Calculated properties

Formula & Symmetry & Case & Theory & Result & measured \\
\hline
PbSi$_{4}$C$_{4}$Sn & P3m1, #156 & (0001) plane strained biaxially by +2.4%, remaining dimensions unchanged & rev-vdW-DF2 & mean distance to the closest neighbouring atom 2.014 Å; shortest Sn nearest-neighbour distance 2.105 Å; longest center-to-vertex distance in the Sn coordination polyhedron 2.222 Å & - \\
FeNi$_{2}$Cd$_{3}$ & Fd$\bar{3}$m, #227 & - & DFT-PBE & net magnetic moment μ 0.59 μB per atom & - \\
ScPtCu$_{4}$ & F$\bar{4}$3m, #216 & - & PET-OMat-S (machine-learned potential) & compression modulus 141 GPa & - \\
RuAl & Pm-3m & on the lattice of NiAl & DFT (LDA) & DOS near E$_{F}$ (about ±0.2 eV) 0.629 states/eV per atom; Hill shear modulus 175.6 GPa; aggregate Young's modulus Y (VRH) 457.8 GPa; c$_{11}$ 573.1 GPa; c$_{12}$ 297.3 GPa; c$_{44}$ 206.3 GPa & unstrained RuAl (Pm-3m): shear modulus = 106 GPa (polycrystal, experimental column of Table 8), Young's modulus = 267 GPa \\
corundum-type In2O3 & R-3c & +2% biaxial strain in the (11-20) plane, other dimensions held & DFT-PBEsol & average in-plane stress (σ$_{xx}$ + σ$_{yy}$)/2 (tensile > 0) 6.532 GPa & - \\
ordered Hf$_{0.5}$Ti$_{0.5}$VO$_{4}$ & Cmm2, #35 & [100] axis strained uniaxially by -2.4% & DFT-PBE & unit-cell parameter a 6.369 Å; lattice parameter b 6.663 Å; length of lattice vector c 6.138 Å; crystallographic density D$_{x}$ 5.817 g cm⁻³; mean distance to the closest neighbouring atom 1.877 Å; shortest V nearest-neighbour distance 1.779 Å & - \\
Pt & Im-3m & - & SevenNet-l3i5 (machine-learned potential) & V/N 15.9 Å^3/atom & Pt (Fm-3m): volume = 15.08 Å³/atom (diffraction) \\
ordered Ba$_{2}$Zr$_{0.5}$Ti$_{0.5}$SnO$_{6}$ & I4/mmm, #139 & (100)-plane biaxial strain: +1% & DFT-PBEsol & E(ε) − E(0) 2.608 meV per atom; average in-plane stress (σ$_{xx}$ + σ$_{yy}$)/2 (tensile > 0) 3.166 GPa & - \\
α-GeTe & R3m & - & MACE-MPA-0 (machine-learned potential) & V/N 28.6 Å^3/atom & GeTe (Fm-3m): volume = 27.16 Å³/atom (diffraction) \\
HfRhSi & P$\bar{6}$2m, #189 & in the unit cell of HfRhGe & DFT-PBE & DOS near E$_{F}$ (about ±0.2 eV) 0.646 states/eV per atom & - \\
MgFe20Al2B6 & Fm-3m & - & DFT-PBE & ΔE$_{f}$ -0.23 eV/atom & - \\
HfO₆RuSr₂ & I4/m & under uniaxial strain of +0.8% in the [100] direction & RPBE & net magnetic moment μ 0.20 μB per atom & - \\
PbSi$_{3}$C$_{2}$Ge$_{2}$ & P3m1, #156 & - & DFT (LDA) & DOS near E$_{F}$ (about ±0.4 eV) 0.245 states/eV per atom & - \\
Pb3C2Ge & Cmc21 & - & DFT-PBEsol & ΔE$_{f}$ 1.18 eV/atom & - \\
MoSSe & P$\bar{6}$m2, #187 & -1.5% strain along the [11$\bar{2}$0] axis, no transverse cell relaxation & GFN1-xTB (tight binding) & E(ε) − E(0) 1.888 meV per atom; uniaxial stress σ (positive in tension) -2.169 GPa & - \\
ordered Cd$_{0.8}$Zn$_{0.2}$Se$_{0.2}$S$_{0.8}$ & Cm, #8 & +2.4% strain along the [010] axis, no transverse cell relaxation & SevenNet-l3i5 (machine-learned potential) & E(ε) − E(0) 3.520 meV per atom; uniaxial stress σ (positive in tension) 1.828 GPa & - \\